WCu3Si8P12 in P1 by r2SCAN → volume 18.1 Å³ per atom
Na2Ga2GeS6 in Fdd2 by r2SCAN → volume 23.7 Å³ per atom [measured: volume 23.31 Å³/atom (293 K, diffraction)]
Ag8Hg3PdGe4Te8S8 in C2 by r²SCAN+rVV10 → volume 26.1 Å³ per atom
Na2SO3 in P-3, no spin by r2SCAN → volume 13.0 Å³ per atom [measured: Na2SO3 (P-3): volume 13.10 Å³/atom (diffraction)]
In2SbSe in P4/mmm by r2SCAN → volume 26.5 Å³ per atom
Sc-Al compound ScAl2 in Cmmm by r2SCAN → volume 18.0 Å³ per atom
Ti3NiAl2C in R3m, no spin by r2SCAN → volume 13.3 Å³ per atom
SnTa3S6 (tin tantalum sulfide) in P6_3/mcm by r²SCAN+rVV10 → volume 20.8 Å³ per atom